Formula, Space group, Functional, Remark, Result, measured
Be3Al2Si6O18 beryl, -, RPBE, -, compression modulus 161 GPa, "bulk modulus = 170 GPa (beryl, single crystal, isothermal, single-crystal XRD compression)"
LuCoC2, "Amm2, no. 38", r²SCAN, -, atomic volume 11.3 Å3/atom, -
TiRh, P4/mmm, r2SCAN+D4, -, lattice constant a 2.938 Å; lattice parameter c 3.385 Å, "a = 2.95, c = 3.36 Å (tetragonally distorted CsCl type)"
SrSn2Se4, "Fdd2, no. 43", r²SCAN, it relaxed far from the starting structure, binding energy per atom relative to free atoms 3.58 eV/atom, -
GdRh2, "Fd-3m, no. 227", HSEsol, -, lattice constant a 7.438 Å, "a = 7.514 Å (MgCu2 type, Gd-rich sample)"
LaNiO2, P4/mmm, r2SCAN+D4, -, lattice constant a 3.947 Å; lattice parameter c 3.346 Å, "a = 3.958, c = 3.363 Å (infinite-layer tetragonal, 300 K, powder XRD)"
brunogeierite (iron orthogermanate), -, RPBE, -, spin magnetic moment of Fe 3.44 Bohr magnetons, "ordered moment = 3 μB (for Fe, give or take 0.1, in a non-coplanar order with six propagation vectors, by neutron diffraction, on a single crystal)"
Fe2MnGa, "Fm-3m, no. 225", HSEsol, -, calculated band gap 0.00 eV, -